Calculated properties

With HSE06 hybrid DFT, we obtain for Co5Cu7 intermetallic (space group Cmmm) a total magnetic moment per atom of 0.82 μB per atom.
Calculations on a Nb atom occupying a Ta lattice site (next to 13 Ta and 1 Te) in a sheet of tantalum telluride Ta5Te2 (1 in 20) with MS0 yield a workfunction of 3.85 eV.
With r2SCAN meta-GGA, we obtain for the neutral He interstitial in niobium aluminum antimonide Nb2AlSb3 (space group P-4m2) (24-atom cell) a maximum displacement of a host atom from its unrelaxed position of 0.147 Å.
Calculations on the (010) face of pyrite palladium diselenide (9.0 Å film) with vdW-DF-cx yield a workfunction of 4.83 eV. Measurements on PdSe2 (puckered pentagonal layered, Pbca) find a work function of 4.88 eV (film, 20 layers, Kelvin probe force microscopy).
Calculations on a Pd atom occupying a Mo lattice site in zirconium molybdate (space group P-3m1) (25% Pd) with HSE06+D3 yield a mean distance between the dopant and its 4 nearest neighbours of 1.783 Å.
With r2SCAN meta-GGA, we obtain for a La atom occupying a Ba lattice site (14-fold site) in Ba3Ag2 intermetallic (space group R-3) (1 in 18) a lattice parameter a of 10.56 Å, a lattice parameter c of 19.18 Å, a mean distance between the dopant and its 14 nearest neighbours of 3.750 Å and a volume change per atom of -0.659 %.
With HSE06 hybrid DFT, we obtain for the (100) face of rubidium potassium magnesium hydride RbKMgH4 (space group I4mm) (10.1 Å film) a surface formation energy of 0.33 J m-2.
With MVS, we obtain for a sheet of In2Sb2Se3Te3 (space group C2/m) (2 layers) a valence band maximum below the vacuum level of 5.65 eV.
Calculations on a vanadium atom occupying a P lattice site in silver thiophosphate (space group Pmn21) (1 in 4) with r2SCAN meta-GGA yield a substitution energy of -1.81 eV.
With r2SCAN meta-GGA, we obtain for an Au atom occupying a Cu lattice site in BaCu2Al3 intermetallic (space group Cmcm) (1 in 8) a lattice parameter a of 10.91 Å, a lattice constant b of 8.158 Å, a lattice parameter c of 5.226 Å, a mean distance between the dopant and its 8 nearest neighbours of 2.640 Å and a volume change per atom of 1.639 %.
With r2SCAN meta-GGA, we obtain for a neutral Ga vacancy (next to 6 Ga and 6 Mo) in TiMo3Ga2C2 (space group P3m1) (32-atom cell) a mean radial displacement of the defect's first coordination shell (positive outward) of -0.003 Å and a maximum displacement of a host atom from its unrelaxed position of 0.053 Å.
With r2SCAN meta-GGA, we obtain for a Sn atom occupying a Si lattice site in scandium palladium aluminum silicide Sc3PdAl3Si2 (space group P31m) (1 in 6) a lattice parameter a of 6.670 Å, a lattice parameter c of 4.080 Å, a mean distance between the dopant and its 9 nearest neighbours of 2.855 Å and a volume change per atom of 2.357 %.